Simulation summary

According to PET-OMat-S (machine-learned potential), BaCaAu2Ag2 (space group C2/m) has a volume per atom of 27 Å³/atom.

At the MACE-MPA-0+D3(BJ) (machine-learned potential) level, indium monotelluride (InTe) (space group No. 12) shows a volume per atom of 34 Å³/atom. Measurements on InTe (Fm-3m) find a volume of 29.22 Å³/atom (diffraction).